Calculated properties

1. tetragonal Hf4PdPt (space group P4/mmm, #123), +2.4% strain applied along the [001] axis: PBEsol density of states within about 0.2 eV of the Fermi energy 0.572 states/eV per atom, uniaxial tensile stress (negative in compression) 1.978 GPa
2. monoclinic HfS3SeZr (space group Pm, #6), under uniaxial strain of +2% in the [001] direction, other dimensions fixed: PET-OMat-S+D3(BJ) (machine-learned potential) softest optical mode frequency at q = 0 (negative if unstable) 63.18 cm⁻¹
3. tetragonal AlFeRh2 (space group P4/mmm, #123): HSE06 elastic stiffness constant C13 137.2 GPa, elastic stiffness constant C33 365.0 GPa, elastic stiffness constant C44 84.55 GPa, highest spin magnetic moment among all atomic sites 3.631 μB, Hill-averaged Poisson ratio 0.295, longitudinal acoustic velocity (polycrystalline average) 6.223 km/s
4. NbWSSe3 (space group P3m1): optPBE-vdW (remark: without LO-TO splitting) highest-frequency Γ mode without LO–TO splitting 382 cm⁻¹
5. monoclinic As4BaMg4Sr (space group C2/m, #12): vdW-DF3-opt1 (remark: doubtful: it includes the strain energy of another functional's geometry) mixing energy relative to BaMg2As2 and SrMg2As2 in the P-3m1 structure 5.879 meV atom⁻¹
6. tetragonal BCaCu3 (space group P4mm, #99): HSE06 formation energy from the elements -0.02 eV per atom
7. tetragonal InPt2Sc3 (space group P4/mmm, #123): PBEsol softest optical mode frequency at q = 0 (negative if unstable) 51.99 cm⁻¹
8. B2 AlRu (space group Pm-3m, #221): r2SCAN+rVV10 theoretical VBM–CBM gap 0.00 eV [measured: band gap 0 eV (metallic, no gap)]
9. triclinic AlScSe3TeZn (space group P1, #1), in the ZnGaAlSe3Te lattice: r2SCAN theoretical VBM–CBM gap 1.69 eV
10. defect chalcopyrite CdIn2Te4, under an applied pressure of 2 GPa: r2SCAN volume per atom 34.0 Å³/atom [measured: CdIn2Te4 (I-4) at ambient pressure: volume 34.10 Å³/atom (diffraction)]
11. GaAl5PAs5 (space group P3m1), +2.4% biaxial strain in the (0001) plane: PBEsol (remark: without LO-TO splitting) highest-frequency Γ mode without LO–TO splitting 424 cm⁻¹
12. monoclinic Pb4SSe2Te (space group Cm, #8): r2SCAN (remark: doubtful) electron effective mass 0.16 m_0
13. WSi5C6 (space group P3m1): PBEsol B0 227 GPa
14. orthorhombic AlAs3GaIn2P (space group Pmm2, #25): r2SCAN (remark: without LO-TO splitting) highest-frequency Γ mode without LO–TO splitting 348 cm⁻¹
15. cubic Ru2SiZr (space group Fm-3m, #225): PET-MAD-S 1.6 (machine-learned potential) volume per atom 14.6 Å³/atom
16. monoclinic AgGa4InSSe4Te3 (space group Cm, #8): SevenNet-0 (machine-learned potential) transverse acoustic velocity vT in polycrystalline form 1.508 km/s, Debye temperature from elastic constants 164.8 K